DFT results

Calculations on ordered Ge0.1Si0.9 [Cm] with GGA-PBE yield an average volume per atom of 20.8 Å^3/atom.

Calculations on HfPtS4 [P2/m] with optB88-vdW yield an average volume per atom of 20.8 Å^3/atom.

Calculations on rock-salt GaP [Fm-3m] with GGA-PBE yield an average volume per atom of 17.2 Å^3/atom. Measurements on GaP (F-43m) find a volume of 20.24 Å³/atom (diffraction).

With optB88-vdW, we obtain for NbCrAlC [P-6m2] (+0.8% biaxial strain in the (11-20) plane) an average volume per atom of 13.2 Å^3/atom.